Formula  Space group  Case  Method  Remark  Static dielectric constant κ  observed
ordered Mg0.4Cd0.4Zn0.2S  Cm, #8  -  PBEsol  -  8.3  -
LiBSe2  I-42d, #122  pressure: 1.5 GPa  r2SCAN  -  7.7  -
ordered Rb0.5Na0.5ZnP  P-3m1, #164  -  PBEsol  doubtful  13.6  -
columbite TiO2  -  uniaxial [010] strain of +1.2%  PBEsol  -  66.8  unstrained TiO2 (rutile, P42/mnm): static permittivity = 100 (298 K)
Be4Se3O  P-43m, #215  -  AM05  -  9.7  -
AuCuAl2O4  P-6m2, #187  -  PBEsol  -  11.4  -
BeO  I4/m, #87  -  PBEsol  -  6.2  BeO (P63mc): static permittivity = 7.35 (293 K, dielectric measurement at 2 MHz)
Ca3AlGa2Si2NbO14  C2, #5  uniaxial [100] strain of +0.5%  PBEsol  -  26.1  -
MgCd2S2Te  Imm2, #44  -  r2SCAN  -  8.8  -
pseudobrookite-type Al2TiO5  -  uniaxial [001] strain of -1%  r2SCAN  -  13.4  -
ordered KLi2P0.5Sb0.5  Pmm2, #25  -  PBEsol  doubtful  11.8  -
SrZrO3  Pnma, #62  -1% (001) biaxial strain  PBEsol  -  35.2  unstrained SrZrO3 (perovskite, Pnma): static permittivity = 30 (ceramic)
LiIrSe2  R-3m, #166  -3% (11-20) biaxial strain  PBEsol  doubtful  31.4  -
SrZnO2  R-3m, #166  -2% (10-10) biaxial strain  r2SCAN+D4  -  6.3  -
CsSnTeS2  P1, #1  -  r2SCAN  -  9.4  -
CsHTe  P2_1/m, #11  -  PBEsol  -  6.3  -